Computed values

Calculations on AuBiO₃ [Pnma] (T/K = 600) with r2SCAN+rVV10 yield a phonon thermal conductivity of 3.2 W m-1 K-1, a κ_lat without phonon-isotope scattering of 3.2 W m-1 K-1, a phonon thermal conductivity for a grain size of 100 nm of 2.6 W m-1 K-1, a thermal diffusivity due to phonons of 1.2 mm²/s, a volumetric specific heat at constant volume of 2.70 MJ/(m³ K) and an anharmonic phonon linewidth as a percentage of phonon frequency (weighted by heat capacity) of 4.9.

Calculations on MnSrTeO₆ [P312] (T/K = 300) with r2SCAN+U yield a lattice thermal conductivity along the a axis of 12 W m-1 K-1, a κL along b of 12 W m-1 K-1 and a κ_lat (c axis) of 5.7 W m-1 K-1.

With r2SCAN, we obtain for AlCo₂Nb₂Sb [I4̄2d] (T/K = 300) a lattice thermal conductivity along the a axis of 17 W m-1 K-1, a κL along b of 17 W m-1 K-1 and a κ_lat (c axis) of 15 W m-1 K-1.

With r2SCAN+U, we obtain for BaGdFe2O5 [Pmma] (at 300 K) a phonon thermal conductivity of 3.5 W m-1 K-1, a κ_lat without phonon-isotope scattering of 3.5 W m-1 K-1, a phonon thermal conductivity for a grain size of 100 nm of 2.7 W m-1 K-1, a thermal diffusivity due to phonons of 1.3 mm²/s, a volumetric specific heat at constant volume of 2.61 MJ/(m³ K) and an anharmonic phonon linewidth as a percentage of phonon frequency (weighted by heat capacity) of 4.3.

Calculations on B-V₂O₅ (T/K = 600) with r2SCAN yield a lattice thermal conductivity along the a axis of 5.2 W m-1 K-1, a κL along b of 3.5 W m-1 K-1 and a κ_lat (c axis) of 3.4 W m-1 K-1.

With r2SCAN+rVV10, we obtain for PtP₂S₆ [C2] (T/K = 600) a lattice thermal conductivity along the a axis of 7.3 W m-1 K-1, a κL along b of 7.1 W m-1 K-1 and a κ_lat (c axis) of 1.7 W m-1 K-1.

Calculations on Zn₂Ba₂As₂O [C2/m] (T/K = 300) with r2SCAN yield a phonon thermal conductivity of 2.4 W m-1 K-1, a κ_lat without phonon-isotope scattering of 2.4 W m-1 K-1, a phonon thermal conductivity for a grain size of 100 nm of 1.8 W m-1 K-1, a thermal diffusivity due to phonons of 1.4 mm²/s, a volumetric specific heat at constant volume of 1.73 MJ/(m³ K) and an anharmonic phonon linewidth as a percentage of phonon frequency (weighted by heat capacity) of 2.7.

With r2SCAN+U, we obtain for Pt₃MnO₆ [Cmmm] (T/K = 300) a phonon thermal conductivity of 32 W m-1 K-1, a κ_lat without phonon-isotope scattering of 32 W m-1 K-1, a phonon thermal conductivity for a grain size of 100 nm of 14 W m-1 K-1, a thermal diffusivity due to phonons of 12 mm²/s, a volumetric specific heat at constant volume of 2.67 MJ/(m³ K) and an anharmonic phonon linewidth as a percentage of phonon frequency (weighted by heat capacity) of 0.75.

Calculations on hexagonal Y₂O₃ [P3̄m1] (T/K = 600) with r2SCAN yield a phonon thermal conductivity of 2.9 W m-1 K-1, a κ_lat without phonon-isotope scattering of 2.9 W m-1 K-1, a phonon thermal conductivity for a grain size of 100 nm of 2.6 W m-1 K-1, a thermal diffusivity due to phonons of 1.0 mm²/s, a volumetric specific heat at constant volume of 2.89 MJ/(m³ K) and an anharmonic phonon linewidth as a percentage of phonon frequency (weighted by heat capacity) of 7.7.

Experimentally, Ga2BaGeS6 (R3) has a thermal conductivity of 0.91 W/(m K) (in the basal plane, 298 K) and a thermal conductivity of 1.1 W/(m K) (along c, 298 K). With r2SCAN, we obtain for Ga₂BaGeS₆ [P1] (T/K = 300) a lattice thermal conductivity along the a axis of 0.93 W m-1 K-1, a κL along b of 0.95 W m-1 K-1 and a κ_lat (c axis) of 0.90 W m-1 K-1.

Calculations on CuAu2PS4 [P1] (at 300 K) with r2SCAN yield a lattice thermal conductivity along the a axis of 0.63 W m-1 K-1, a κL along b of 0.74 W m-1 K-1 and a κ_lat (c axis) of 0.59 W m-1 K-1.

Calculations on orthorhombic perovskite IrCaO₃ (T/K = 300) with r2SCAN yield a phonon thermal conductivity of 8.5 W m-1 K-1, a κ_lat without phonon-isotope scattering of 8.5 W m-1 K-1, a phonon thermal conductivity for a grain size of 100 nm of 5.8 W m-1 K-1, a thermal diffusivity due to phonons of 3.0 mm²/s, a volumetric specific heat at constant volume of 2.86 MJ/(m³ K) and an anharmonic phonon linewidth as a percentage of phonon frequency (weighted by heat capacity) of 1.7.

Calculations on NbS3-HP [P21/m] (at 300 K) with r2SCAN+rVV10 (remark: metallic, and in good metals electrons carry most of the heat; the lattice part leaves out scattering by electrons, so may be too high) yield a lattice thermal conductivity along the a axis of 1.8 W m-1 K-1, a κL along b of 18 W m-1 K-1 and a κ_lat (c axis) of 3.2 W m-1 K-1.

With r2SCAN, we obtain for Sn₃O₄ [P4₂/mbc] (T/K = 300) a lattice thermal conductivity along the a axis of 5.3 W m-1 K-1, a κL along b of 5.3 W m-1 K-1 and a κ_lat (c axis) of 11 W m-1 K-1.

Calculations on MnI₂ [P3̄m1] (T/K = 300) with r2SCAN+U+rVV10 yield a phonon thermal conductivity of 1.9 W m-1 K-1, a κ_lat without phonon-isotope scattering of 1.9 W m-1 K-1, a phonon thermal conductivity for a grain size of 100 nm of 1.5 W m-1 K-1, a thermal diffusivity due to phonons of 1.6 mm²/s, a volumetric specific heat at constant volume of 1.20 MJ/(m³ K) and an anharmonic phonon linewidth as a percentage of phonon frequency (weighted by heat capacity) of 3.9.

Calculations on K₃SbS₃ [P2₁3] (T/K = 300) with r2SCAN+rVV10 yield a phonon thermal conductivity of 0.51 W m-1 K-1, a κ_lat without phonon-isotope scattering of 0.51 W m-1 K-1, a phonon thermal conductivity for a grain size of 100 nm of 0.44 W m-1 K-1, a thermal diffusivity due to phonons of 0.38 mm²/s, a volumetric specific heat at constant volume of 1.33 MJ/(m³ K) and an anharmonic phonon linewidth as a percentage of phonon frequency (weighted by heat capacity) of 4.8.

Calculations on Ag2CdSiS4 [Pmn21] (at 300 K) with r2SCAN yield a phonon thermal conductivity of 0.74 W m-1 K-1, a κ_lat without phonon-isotope scattering of 0.74 W m-1 K-1, a phonon thermal conductivity for a grain size of 100 nm of 0.54 W m-1 K-1, a thermal diffusivity due to phonons of 0.44 mm²/s, a volumetric specific heat at constant volume of 1.67 MJ/(m³ K) and an anharmonic phonon linewidth as a percentage of phonon frequency (weighted by heat capacity) of 4.9.

With r2SCAN, we obtain for GdPS [Pnma] (at 300 K) a lattice thermal conductivity along the a axis of 6.9 W m-1 K-1, a κL along b of 8.7 W m-1 K-1 and a κ_lat (c axis) of 3.4 W m-1 K-1.

Calculations on TaLaSr₂N₄ [Pmn2₁] (T/K = 300) with r2SCAN yield a phonon thermal conductivity of 7.2 W m-1 K-1, a κ_lat without phonon-isotope scattering of 7.2 W m-1 K-1, a phonon thermal conductivity for a grain size of 100 nm of 4.6 W m-1 K-1, a thermal diffusivity due to phonons of 4.1 mm²/s, a volumetric specific heat at constant volume of 1.73 MJ/(m³ K) and an anharmonic phonon linewidth as a percentage of phonon frequency (weighted by heat capacity) of 1.7.

Calculations on IrInSc₂O₈ [Cmmm] (T/K = 600) with r2SCAN yield a lattice thermal conductivity along the a axis of 5.2 W m-1 K-1, a κL along b of 3.8 W m-1 K-1 and a κ_lat (c axis) of 5.2 W m-1 K-1.

With r2SCAN+rVV10, we obtain for NaCsTe [P4/nmm] (T/K = 300) a phonon thermal conductivity of 1.3 W m-1 K-1, a κ_lat without phonon-isotope scattering of 1.3 W m-1 K-1, a phonon thermal conductivity for a grain size of 100 nm of 0.97 W m-1 K-1, a thermal diffusivity due to phonons of 1.2 mm²/s, a volumetric specific heat at constant volume of 1.03 MJ/(m³ K) and an anharmonic phonon linewidth as a percentage of phonon frequency (weighted by heat capacity) of 2.4.

With r2SCAN+U, we obtain for PtNiBi₂O₆ [R3] (T/K = 600) a lattice thermal conductivity along the a axis of 2.4 W m-1 K-1, a κL along b of 2.4 W m-1 K-1 and a κ_lat (c axis) of 2.7 W m-1 K-1.

Calculations on NiAs-type ScTe (T/K = 600) with r2SCAN+rVV10 (remark: metallic, and in good metals electrons carry most of the heat; by r2SCAN, their part is 17 W/(m K) at 300 K; the lattice part leaves out scattering by electrons, so may be too high) yield a lattice thermal conductivity along the a axis of 3.9 W m-1 K-1, a κL along b of 3.9 W m-1 K-1 and a κ_lat (c axis) of 7.2 W m-1 K-1.

Calculations on Lu6UO12 [R-3] (at 600 K) with r2SCAN yield a phonon thermal conductivity of 2.7 W m-1 K-1, a κ_lat without phonon-isotope scattering of 2.7 W m-1 K-1, a phonon thermal conductivity for a grain size of 100 nm of 2.1 W m-1 K-1, a thermal diffusivity due to phonons of 0.92 mm²/s, a volumetric specific heat at constant volume of 2.92 MJ/(m³ K) and an anharmonic phonon linewidth as a percentage of phonon frequency (weighted by heat capacity) of 4.7.

Calculations on Pb2SnO4 [P42/mbc] (at 600 K) with r2SCAN yield a lattice thermal conductivity along the a axis of 1.4 W m-1 K-1, a κL along b of 1.4 W m-1 K-1 and a κ_lat (c axis) of 2.5 W m-1 K-1.

Calculations on AlInO₂ [R3̄m] (T/K = 300) with r2SCAN (remark: These force constants put the top of the spectrum at 704 cm⁻¹, where frozen waves give 798, so the fit is doubtful; metallic, and in good metals electrons carry most of the heat; the lattice part leaves out scattering by electrons, so may be too high) yield a lattice thermal conductivity along the a axis of 42 W m-1 K-1, a κL along b of 42 W m-1 K-1 and a κ_lat (c axis) of 24 W m-1 K-1.

With r2SCAN, we obtain for Dy2S3 [Pnma] (at 300 K) a phonon thermal conductivity of 3.5 W m-1 K-1, a κ_lat without phonon-isotope scattering of 3.5 W m-1 K-1, a phonon thermal conductivity for a grain size of 100 nm of 2.5 W m-1 K-1, a thermal diffusivity due to phonons of 1.9 mm²/s, a volumetric specific heat at constant volume of 1.78 MJ/(m³ K) and an anharmonic phonon linewidth as a percentage of phonon frequency (weighted by heat capacity) of 1.8.

Calculations on Cu2MnGeS4 [Pmn21] (at 300 K) with r2SCAN yield a lattice thermal conductivity along the a axis of 5.8 W m-1 K-1, a κL along b of 5.1 W m-1 K-1 and a κ_lat (c axis) of 6.1 W m-1 K-1.

With r2SCAN+rVV10, we obtain for CaBa₂Te₃ [P3̄m1] (T/K = 600) a phonon thermal conductivity of 1.8 W m-1 K-1, a κ_lat without phonon-isotope scattering of 1.9 W m-1 K-1, a phonon thermal conductivity for a grain size of 100 nm of 1.5 W m-1 K-1, a thermal diffusivity due to phonons of 1.8 mm²/s, a volumetric specific heat at constant volume of 1.05 MJ/(m³ K) and an anharmonic phonon linewidth as a percentage of phonon frequency (weighted by heat capacity) of 3.4.

Calculations on TiLi₄O₄ [Cmcm] (T/K = 600) with r2SCAN yield a phonon thermal conductivity of 4.9 W m-1 K-1, a κ_lat without phonon-isotope scattering of 5.0 W m-1 K-1, a phonon thermal conductivity for a grain size of 100 nm of 4.1 W m-1 K-1, a thermal diffusivity due to phonons of 1.3 mm²/s, a volumetric specific heat at constant volume of 3.81 MJ/(m³ K) and an anharmonic phonon linewidth as a percentage of phonon frequency (weighted by heat capacity) of 5.4.

With r2SCAN+rVV10, we obtain for InYS₃ [P2₁/m] (T/K = 300) a phonon thermal conductivity of 1.7 W m-1 K-1, a κ_lat without phonon-isotope scattering of 1.8 W m-1 K-1, a phonon thermal conductivity for a grain size of 100 nm of 1.1 W m-1 K-1, a thermal diffusivity due to phonons of 1.3 mm²/s, a volumetric specific heat at constant volume of 1.39 MJ/(m³ K) and an anharmonic phonon linewidth as a percentage of phonon frequency (weighted by heat capacity) of 4.8.

With r2SCAN, we obtain for GaCa₃N₃ [Cmcm] (T/K = 600) a lattice thermal conductivity along the a axis of 2.7 W m-1 K-1, a κL along b of 2.7 W m-1 K-1 and a κ_lat (c axis) of 3.1 W m-1 K-1.